Calculated properties

Crystal  Space group  Case  Functional  Remark  Result  experiment
C40 TaSi2  #181  (0001) surface, 8.7 Å thick layer  DFT (PBEsol)  -  surface formation energy 2.60 J/m2  -
ordered Sn0.5Ge2Si0.5N4  #6  -  PET-OMAD-S (machine-learned potential)  -  B0 141 GPa  -
Ga2AlPAs2  #6  neutral arsenic-on-gallium antisite (As_Ga) (site 3 of 4), 24 atoms per supercell, pure elements as reference  DFT (r2SCAN)  doubtful: it includes the strain energy of another functional's geometry  E_f 2.56 eV  -
ZrTi2  P6/mmm  (10-10) surface, 8.1 Å film  DFT (PBEsol)  -  density of states N(E) averaged over approximately EF ± 0.2 eV 1.728 states/eV per atom  -
Si2CGe  #156  -  PET-OMAD-S (machine-learned potential)  -  volume 15.0 Å³/atom  -
TaMoS4  #6  sheet, 2-layer stack  PBE+D3(BJ)  -  E_vac − EF 6.00 eV  -
AsPTe3  #12  sheet, 2-layer stack  HSE06@PBE  -  ionization potential 4.68 eV  -
ordoñezite (ZnSb2O6)  -  (100) surface, 4.7 Å thick layer  DFT (PBEsol)  -  ionization potential 7.82 eV  -
tetrataenite (NiFe)  -  (110) surface, 8.9 Å thick layer  DFT (PBE)  -  E_vac − EF 4.56 eV  -
MgCuAs  #129  (001) surface, 6.3 Å thick layer  RPBE  doubtful: it includes the strain energy of another functional's geometry  surface formation energy 0.47 J/m2  -
CsAl3  #22  cadmium substituting for aluminum (Cd_Al) (4-fold site), on 1 of 18 sublattice sites  DFT (r2SCAN)  -  calculated occupied-unoccupied gap 0.000 eV  -
CdZn2S2Se  P3m1  Li substituting for Cd, 1 in 4  DFT (PBEsol)  -  substitution energy -0.71 eV  -
H2ZnSiO4  Pm  -  DFT (PBEsol)  -  a 4.330 Å; lattice constant b 2.819 Å; lattice constant c 4.846 Å  -
HfTe2  P-3m1  sheet, 2 layers  DFT (LDA)  -  E_vac − EF 5.04 eV  -
YScInN3  #12  -  DFT (PBEsol)  -  conduction-band effective mass 0.39 m_e  -
CuSn4  Ccce  (110) surface, 5.6 Å film  PET-MAD-S 1.6 (machine-learned potential)  doubtful  surface formation energy 0.40 J/m2  -
AlCu  #187  (11-20) surface, 11.0 Å thick layer  DFT (PBE)  doubtful: it includes the strain energy of another functional's geometry  surface formation energy 1.08 J/m2  -
CsInTe3  #14  -  DFT (PBE)  doubtful: it includes the strain energy of another functional's geometry  formation energy -0.56 eV atom⁻¹  -
AgCu3O2  #166  (0001) surface, 6.2 Å thick layer  DFT (PBE)  -  mean NN distance 1.924 Å; extent of the slab's atomic coordinates along the surface normal 5.063 Å; smallest interatomic separation 1.823 Å  -
wurtzite ZnSe  #186  antimony substituting for selenium (Sb_Se), 1-in-18 doping, with +2% equibiaxial strain parallel to (0001)  DFT (PBE)  doubtful  net μ_spin per cell 0.251 μB; largest local spin magnetic moment μ_spin 0.128 μB  -
alpha-quartz SiO2  -  (0001) surface, 7.3 Å thick layer  DFT (PBE)  -  ionization potential 8.43 eV  SiO2 (amorphous): ionisation energy 9.4 eV
rock-salt ScN  Fm-3m  -  DFT (PBE)  doubtful  a 4.511 Å; mean NN distance 2.256 Å  a = 4.5 Å (rock salt)
SiS2  -  sheet  PBE+D3  -  calculated largest energy gap near the Fermi level 3.439 eV; calculated occupied-unoccupied gap 3.439 eV  -
ordered Cd0.6Hg0.2Zn0.2Te  #8  (010) surface, 6.8 Å thick layer  DFT (PBEsol)  -  surface formation energy 0.27 J/m2  -
GaAl2Sb3  #156  zinc substituting for aluminum (Zn_Al) (site 1 of 2), x_Zn = 25%  DFT (PBEsol)  -  calculated occupied-unoccupied gap 0.000 eV  -
hexagonal WN  #187  (11-20) surface, 7.1 Å thick layer  PW91  doubtful: it includes the strain energy of another functional's geometry  surface formation energy 1.88 J/m2  -
hexagonal H4NF  -  (10-10) surface, 11.3 Å thick layer  DFT (LDA)  -  conduction band minimum below the vacuum level 1.29 eV  -
WC-type NbN  -  (11-20) surface, 10.3 Å thick layer  SevenNet-0 (machine-learned potential)  -  surface formation energy 2.09 J/m2  -
rock salt MgS  #225  -  DFT (PBEsol)  -  volume 17.4 Å³/atom  volume 17.61 Å³/atom (diffraction)
MoB2  #194  -  r2SCAN+rVV10  -  density of states N(E) averaged over approximately EF ± 0.4 eV 0.270 states/eV per atom  -
Si2Ge5C  P-42m  -  DFT (r2SCAN)  -  density of states N(E) averaged over approximately EF ± 0.4 eV 0.068 states/eV per atom; Hill shear modulus 66.70 GPa; polycrystalline Young's modulus (Hill) 161.7 GPa; mixing enthalpy with respect to P-43m Si3Ge5 and P-43m Ge5C3 103.1 meV per atom; Poisson's ratio (Voigt–Reuss–Hill average) 0.212; Vickers hardness (empirical model) 10.07 GPa  -
MgSn2Ge3O6  -  sheet  DFT (PBE)  doubtful  conduction band minimum below the vacuum level 2.69 eV  -